Simulation summary

Formula	Symmetry	Case	Theory	Remark	Result	experiment
Pt₃In₂	P6₃/mmc, #194	point defect Na_In (site 2 of 3), substituted fraction x = 1/16	r2SCAN	-	lattice constant a 5.602 Å; lattice constant c 13.90 Å; mean distance from the doped site to its 6 nearest neighbours 2.816 Å; change in volume per atom 0.151 %	-
Ag₁₄InSn	P4/mmm, #123	neutral point defect Arᵢ, periodic cell with 32 atoms	MS-B86bl	-	density of states within about 0.4 eV of the Fermi level 0.274 states/eV per atom	-
ordered Sc₀.₂In₀.₂Ga₀.₂Al₀.₄N	C222₁, #20	-	r2SCAN	-	formation energy -1.15 eV/atom	-
(100)-oriented Ag₂CuInS₄ surface	I-4, #82	slab thickness = 8.4 Å	LDA	-	density of states within about 0.2 eV of the Fermi level 0.384 states/eV per atom	-
cesium tetrabromogallate (CsGaBr₄)	Pnma, #62	-	PBEsol+SOC	-	theoretical band gap 3.26 eV	-
(010)-oriented Y₃RhPd₂In₂Sn surface	Amm2, #38	slab thickness = 19.7 Å	PBEsol	-	work function 3.59 eV	-
Pb₃Sn₃SSe₅	P3m1, #156	point defect Bi_Sn (site 2 of 3), substituted fraction x = 1/12	HSE06	doubtful	substitution energy 0.70 eV	-
dicopper tin trisulfide (Cu₂SnS₃)	Fdd2, #43	(010) surface, slab thickness = 17.1 Å	HISS	-	ionization potential 5.93 eV	Cu2SnS3 (Cc): ionisation energy 5.18 eV (powder, photoemission yield spectroscopy)
(010)-oriented ordered In₀.₅Ga₀.₅S surface	P2₁/m, #11	slab thickness = 11.0 Å	r2SCAN	-	ionization potential 5.05 eV	-
PdCuSn	I4/mmm	(001) surface, 6.8 Å film	HSEsol	doubtful: it includes the strain energy of another functional's geometry	surface energy 0.89 J/m2	-
LiNbO3-type magnesium metatitanate	-	point defect Mn_Ti, 12.5% Mn doping	vdW-DF-cx	-	net spin moment of the cell 3 μB; largest spin moment on one atom 2.569 μB	-
(11-20)-oriented RbLiSnF₆ surface	P312, #149	slab thickness = 8.1 Å	HSE06	-	electron affinity 3.65 eV	-
Sc₄ZnPt₇	Imm2, #44	middle pair	rev-vdW-DF2	doubtful: it includes the strain energy of another functional's geometry	interaction energy of the pair (negative for attraction) 0.494 eV	-
Pt₃AgCu₄	Pmm2, #25	-	PBEsol	-	volume 13.5 Å³/atom	-
(11-20)-oriented BaPdP surface	P-6m2, #187	slab thickness = 4.2 Å	PBEsol	doubtful	density of states within about 0.2 eV of the Fermi level 1.078 states/eV per atom	-
tin sesquiselenide (Sn₂Se₃)	P-3m1, #164	ultrathin sheet, 2-layer slab	r²SCAN+rVV10	-	density of states within about 0.2 eV of the Fermi level 0.357 states/eV per atom	-
(11-20)-oriented Mn₂ZnC surface	R-3m, #166	slab thickness = 7.0 Å	HISS	doubtful	work function 4.18 eV	-
(001)-oriented Au₄Ag₃In₂ surface	C2/m, #12	slab thickness = 8.4 Å	r2SCAN	-	mean distance to the nearest neighbour 2.798 Å; distance between the film's outermost nuclei 7.206 Å; shortest distance between two atoms 2.796 Å	-
MgLaAg2	P63/mmc	In substituting for Ag, 1 in 16	PBEsol	-	density of states within about 0.4 eV of the Fermi level 0.689 states/eV per atom	-
La3NiSn	P63/mmc	-	MACE-MPA-0 (machine-learned potential)	without LO-TO splitting	highest zone-center phonon 139 cm-1	-
LaSmN2	P4/mmm	-	r²SCAN+SOC	-	magnetic moment 1.25 μB/atom	-
(001)-oriented ordered Si₀.₅Ge₀.₅ surface	P4₁22, #91	6.9 Å thick hydrogen-passivated film	optB86b-vdW	-	theoretical band gap 1.83 eV	Si0.5Ge0.5 (alloy, amorphous): optical gap 1.43 eV (film, hydrogenated a-Si,Ge:H, about 50 at.% Ge, magnetron sputtered, Tauc plot)
LaRh₂GaGe	I4mm, #107	point defect In_Ga, substituted fraction x = 1/5	PBEsol	-	substitution energy 0.99 eV	-
6H-barium ruthenate	P6₃/mmc, #194	point defect Rb_Ba (site 1 of 2), substituted fraction x = 1/6	r2SCAN	-	lattice constant a 5.714 Å; lattice constant c 13.96 Å; mean distance from the doped site to its 12 nearest neighbours 2.894 Å; change in volume per atom -0.330 %	-